compound & symmetry & method & volume [Å³ per atom] & measured \\
\hline
rock-salt GaN & Fm-3m & GGA-PBEsol & 9.4 & GaN (P63mc): volume 11.52 Å³/atom (diffraction) \\
TaTiSi2 & Pmc21 & PET-OMat-S (machine-learned potential) & 15.1 & - \\